With r²SCAN, we obtain for tetragonal potassium azide an atomic volume of 16 Å3/atom. As measured, it has a volume of 16.62 Å³/atom (diffraction).
With r²SCAN, we obtain for hexagonal Li₃Ti₂B₆ (space group P6̄m2, hexagonal) an atomic volume of 11 Å3/atom.
With HSE06, we obtain for rhombohedral Ba₂Ag₄PbS₅ (space group R3̄m, rhombohedral) an atomic volume of 25 Å3/atom.
With GGA-PBE, we obtain for K3VS4 (space group Cmc21) an atomic volume of 29 Å3/atom. In experiments on K3VS4 (Pnma), the volume is 27.56 Å³/atom (diffraction).
Calculations on orthorhombic strontium metagermanate (SrGeO₃) (space group Cmcm, orthorhombic) with HSE06 yield an atomic volume of 16 Å3/atom. Experimentally, SrGeO3 (C2/c) has a volume of 15.91 Å³/atom (293 K, diffraction).
Calculations on orthorhombic CaPdIn (space group Pnma, orthorhombic) with r2SCAN+rVV10 yield an atomic volume of 22 Å3/atom.
With HSE06, we obtain for antiperovskite La₃SnN an atomic volume of 27 Å3/atom.
With r²SCAN, we obtain for EuBeSi2N4 (space group P-62c) an atomic volume of 12 Å3/atom.
Calculations on tetragonal Li₂SrSnSe₄ (space group I4̄2m, tetragonal) with HSEsol yield an atomic volume of 25 Å3/atom.
With r²SCAN, we obtain for orthorhombic NiBrCl (space group Pmn2₁, orthorhombic) an atomic volume of 21 Å3/atom.
Calculations on CrB-type scandium monosilicide (non-spin-polarized) with GGA-PBE yield an atomic volume of 18 Å3/atom.
Calculations on tetragonal cadmium aluminum sulfide (CdAl₂S₄) (space group I4̄2m, tetragonal) with HSEsol yield an atomic volume of 22 Å3/atom. When CdAl2S4 (I-4) is measured, the volume is 22.82 Å³/atom (diffraction).
With r2SCAN+rVV10, we obtain for trigonal cobalt dichloride (CoCl₂) (space group P3̄m1, trigonal) an atomic volume of 19 Å3/atom. Experiment gives CoCl2 (R-3m) a volume of 21.09 Å³/atom (diffraction).
Calculations on tetragonal NaY₅S₈ (space group I4̄, tetragonal) with r²SCAN yield an atomic volume of 21 Å3/atom.
With r2SCAN+U, we obtain for triclinic MnCrF₄ (space group P1̄, triclinic) an atomic volume of 13 Å3/atom.
With HSE06, we obtain for rhombohedral Ra₂BiTaO₆ (space group R3̄m, rhombohedral) an atomic volume of 16 Å3/atom.
With r2SCAN+rVV10, we obtain for trigonal NaEuGaF₆ (space group P3, trigonal) an atomic volume of 12 Å3/atom.
Calculations on orthorhombic Cs₂P₂S₆ (space group Immm, orthorhombic) with HSEsol yield an atomic volume of 30 Å3/atom.
Calculations on cubic U₃Ni₃Sb₄ (space group I4̄3d, cubic) with GGA-PBE yield an atomic volume of 21 Å3/atom.
Calculations on orthorhombic SrLaScO₄ (space group Aem2, orthorhombic) with GGA-PBE yield an atomic volume of 15 Å3/atom.
Calculations on triclinic Li₄Pt₅O₁₂ (space group P1̄, triclinic) with r²SCAN yield an atomic volume of 11 Å3/atom.
With r2SCAN+U, we obtain for quadruple perovskite LaMn₇O₁₂ (space group C2/m, monoclinic) an atomic volume of 10 Å3/atom.
Calculations on tetragonal GdNb₅Os₄ (space group P4/m, tetragonal) with r²SCAN yield an atomic volume of 17 Å3/atom.
Calculations on triclinic FeThI₅Cl (space group P1, triclinic) with r2SCAN+U yield an atomic volume of 44 Å3/atom.